First-principles data

crystal, space group, system, functional, remark, result, measured
Mg3HgTe4, "P-43m, no. 215", -, "an optimally tuned hybrid (PBE-based, with a spin-orbit correction)", -, theoretical band gap indirectness (E_dir − Eg) from the optimally tuned hybrid 0.00 eV, -
Bi2Te4O11, "C2/c, no. 15", -, "HSE06, of the electrons alone, at long wavelengths", -, refraction index 2.130; refractive index anisotropy (Δn) 0.282, "Bi2Te4O11 (chekhovichite, P21): refractive index = 2.5 (at 589 nm, middle principal value)"
DyHg6, "P4/mmm, no. 123", -, r²SCAN, 4f moments left out, magnetization M 0.00 μ_B/atom, -
AlSiCN, "P3m1, no. 156", -, r²SCAN, -, density ρ 3.24 g/cm3; ΔE vs. competing phases 38 meV atom⁻¹; cohesive energy Ec 6.09 eV/atom, -
Bi2CoMnO6, "C2/c, no. 15", -, r2SCAN+U, without LO-TO splitting, maximum zone-center phonon frequency (no LO-TO splitting) 626 1/cm, -
Sr2HfO4, "P4_2/ncm, no. 138", -, r²SCAN, -, density ρ 6.51 g/cm3; ΔE vs. competing phases 11 meV atom⁻¹; cohesive energy Ec 6.49 eV/atom, -
Mg2AlAsN4, Pmn21, -, r²SCAN, -, E_form -0.88 eV/atom, -
AcAlO3, "Pm-3m, no. 221", -, HSE, -, "theoretical smallest direct band-gap energy Eg,dir 5.60 eV; density ρ 8.79 g/cm3; ΔE vs. competing phases -96 meV atom⁻¹", -
Na13Cd2(01-1), "P-1, no. 2", -, r2SCAN+rVV10, -, surface energy 0.32 J/m², -
Be2PbGeAs4, "I-4, no. 82", -, r²SCAN, -, E_form -0.16 eV/atom, -
InGaS3, "P6_1, no. 169", -, r2SCAN+rVV10, -, bulk modulus K 36 GPa, -
fergusonite lutetium niobate, -, -, r2SCAN with independent particles and HSE06's gap, -, νd 36.7; spread in the absorption edge across light polarizations 0.21 eV; electronic contribution to the relative permittivity at the independent-particle level 4.54; maximum theoretical power conversion efficiency (PCE) of a solar absorber layer 500 nm thick 0.0 %; optical absorption coefficient α at 589 nm 0.00 per μm, -
Fe9Al7O24, "P1, no. 1", -, r2SCAN+U, -, rigidity modulus 87 GPa; elastic modulus 228 GPa, -
Ba2MgCoV2F14, C2/c, temperature: 300, "Boltzmann equation in PET-OMat, on a structure that the potential relaxed and DFT didn't", without scattering by spins, "mean LTC at 300 K (phonon Boltzmann equation, machine-learned force field) 0.93 W/(m·K); lattice thermal conductivity (LTC) along the highest-LTC direction, MLFF-based BTE, 300 K 1.14 W/(m·K); lattice thermal conductivity along the least conductive direction at 300 K (BTE, machine-learned potential) 0.71 W/(m·K); ratio of maximum to minimum directional lattice thermal conductivity at 300 K from the Boltzmann transport equation with a machine learning interatomic potential 1.61; mean phonon thermal conductivity κph at 300 K for isotopically pure material (Boltzmann transport, machine-learned force field) 0.93 W/(m·K); κph(300 K) along a from Boltzmann transport with a machine-learned force field 0.71 W/(m·K)", -
Sc4TiN5, "I4/mmm, no. 139", -, "r2SCAN+rVV10, from the optical spectrum", -, plasma frequency ωp of the free electrons 3.58 eV, -
InGa2Sb3, "Cc, no. 9", -, r2SCAN+rVV10, -, magnetization M 0.00 μ_B/atom, -
trirutile zinc tantalate, -, -, HSE, -, mean atomic volume 11.5 Å3/atom, ZnTa2O6 (Pbcn): volume = 11.32 Å³/atom (diffraction)
YBiTe, P4/nmm, -, r2SCAN+rVV10, -, mean atomic volume 29.5 Å3/atom, -
Bi2In4S9, "P-3c1, no. 165", -, "AMSET without the carriers' screening of phonons (r2SCAN's bands fitted to HSE06's, with spin-orbit coupling)", -, AMSET-calculated electron mobility μe at 300 K 92 cm² V⁻¹ s⁻¹; AMSET power factor at 300 K and optimal electron doping 2.8 μW/(cm K²); thermoelectric power from AMSET for 10¹⁹ electrons/cm³ at 300 K -158 uV/K; peak dimensionless figure of merit for electron carriers at 300 K with an assumed phonon thermal conductivity κph 0.07; AMSET-calculated n-type mobility at 300 K along the axis with the second-highest mobility 111 cm² V⁻¹ s⁻¹; inverse electron lifetime due to polar phonons in the impurity-free crystal at 300 K 54.5 per ps, -
Ag2HgGeSe3S, "P1, no. 1", -, r2SCANh, -, mean atomic volume 25.3 Å3/atom, -
ZrSiTe (zirconium silicon telluride), "P4/nmm, no. 129", -, r2SCAN+rVV10, -, density ρ 6.12 g/cm3; ΔE vs. competing phases -46 meV atom⁻¹; cohesive energy Ec 5.35 eV/atom; DOS at EF 0.21 per eV per atom, "density = 6.309 g/cm³ (tetragonal, X-ray density from lattice parameters)"
Ca2Cu17, "R-3m, no. 166", -, r²SCAN, -, density ρ 7.50 g/cm3; ΔE vs. competing phases 12 meV atom⁻¹; cohesive energy Ec 3.76 eV/atom; DOS at EF 0.31 per eV per atom, -
Mg2ZnTe3, Cc, -, evGW0 from r2SCAN, -, minimum vertical QP gap in eigenvalue-only self-consistent GW with fixed W (evGW0) 3.62 eV, -
MgHg7Te8, "F-43m, no. 216", -, r2SCAN+rVV10, -, density ρ 7.35 g/cm3; ΔE vs. competing phases 7 meV atom⁻¹; cohesive energy Ec 1.95 eV/atom; DOS at EF 0.00 per eV per atom, -